{"formula": "delafossite AgInO2", "sg": "R-3m", "case": "at 8 GPa", "xc": "DFT (PBEsol)", "unit cell dimension a [Å]": 3.190, "unit-cell edge length c [Å]": 18.71, "crystal density [g/cm3]": 7.696, "mean nearest-neighbor separation [Å]": 2.060, "d_min(O–first shell) [Å]": 2.034, "largest O–ligand distance in the first coordination shell [Å]": 2.137, "lab value": "AgInO2 (3-layer polytype, R-3m) at ambient pressure: a = 3.277, c = 18.887 Å (powder XRD)"}
{"formula": "Pd", "sg": "Fm-3m", "case": "at 8 GPa", "xc": "DFT (PBEsol)", "unit cell dimension a [Å]": 3.829, "crystal density [g/cm3]": 12.59, "mean nearest-neighbor separation [Å]": 2.708, "d_min(Pd–first shell) [Å]": 2.708, "largest Pd–ligand distance in the first coordination shell [Å]": 2.708, "relative change in volume ΔV/V0 [%]": -3.493, "lab value": "Pd (Fm-3m) at ambient pressure: density = 12 g/cm³ (at STP); Pd (fcc, Fm-3m) at ambient pressure: a = 3.89 Å"}
{"formula": "D022 niobium trialuminide", "case": "at 10 GPa", "xc": "DFT (PBEsol)", "unit cell dimension a [Å]": 3.744, "unit-cell edge length c [Å]": 8.370, "crystal density [g/cm3]": 4.922, "mean nearest-neighbor separation [Å]": 2.647, "d_min(Al–first shell) [Å]": 2.647, "largest Al–ligand distance in the first coordination shell [Å]": 2.807, "lab value": "NbAl3 (DO22, I4/mmm) at ambient pressure: density = 4.5 g/cm³ (approximate); NbAl3 (tetragonal, I4/mmm) at ambient pressure: a = 3.848, c = 8.615 Å"}
{"formula": "AlBPSb", "sg": "P3m1", "xc": "DFT (PBEsol)", "unit cell dimension a [Å]": 3.753, "unit-cell edge length c [Å]": 6.343, "crystal density [g/cm3]": 4.090, "mean nearest-neighbor separation [Å]": 2.155, "d_min(P–first shell) [Å]": 1.987, "largest P–ligand distance in the first coordination shell [Å]": 1.987}